[HSE06] antifluorite Na₂O, -3% uniaxial strain along [001], other dimensions held: computed min. direct gap = 3.510 eV
[rSCAN] sphalerite ZnTe, -0.5% biaxial strain in the (110) plane: volume per atom = 28.1 Å³/atom; vs measured: unstrained ZnTe (F-43m): volume = 28.08 Å³/atom (diffraction)
[r2SCAN] L12 ScGa₃: electron-phonon resistivity at 300 K = 12.8 μΩ-cm
[r2SCAN] ZrMoN₂ in P6̄m2, no. 187: bulk elastic modulus = 294 GPa
[PBE] fcc Ca in Fm-3m: ΘD (elastic) = 225.0 K; vs measured: Debye temperature = 234 K (fcc, 0 K, calorimetric)
[Stillinger-Weber (force field)] hawleyite (CdS), -3.6% biaxial strain in the (001) plane, other dimensions held: strain energy per atom = 31.08 meV/atom, ⟨σ∥⟩ (tension positive) = -5.952 GPa
[PBEsol] RuC₂ in Pmmn, no. 59: ν_VRH = 0.294, aggregate compressional wave velocity VP = 6.302 km/s, aggregate shear-wave velocity VS = 3.406 km/s, ΘD (elastic) = 539.2 K
[PBEsol] LuAuGe in P6₃mc, no. 186 (remark: doubtful): density of states within about 0.2 eV of the Fermi energy = 0.141 states/eV per atom
[PBEsol] NaH in Fm3̄m, no. 225: elastic stiffness coefficient c44 = 22.45 GPa, ν_VRH = 0.170, aggregate compressional wave velocity VP = 5.956 km/s, aggregate shear-wave velocity VS = 3.756 km/s, ΘD (elastic) = 513.6 K
[PBEsol] Sr₄SO₃ in Pm3̄m, no. 221: ρ = 4.531 g/cm³, nearest-neighbor distance averaged over all atoms = 2.702 Å, unit-cell edge length a = 5.404 Å, mean nearest-neighbour (NN) distance of oxygen for a coordination number of 6 = 2.702 Å, mean nearest-neighbour (NN) distance of sulfur for a coordination number of 6 = 2.702 Å
[PBEsol] CuAu-I-type GaAs₀.₅Sb₀.₅: elastic stiffness coefficient c44 = 43.81 GPa, ν_VRH = 0.252, empirical Vickers hardness estimate = 5.264 GPa, aggregate compressional wave velocity VP = 4.389 km/s, aggregate shear-wave velocity VS = 2.529 km/s, ΘD (elastic) = 283.6 K
[PBE] VN in P6̄2m, no. 189: density of states within about 0.2 eV of the Fermi energy = 0.291 states/eV per atom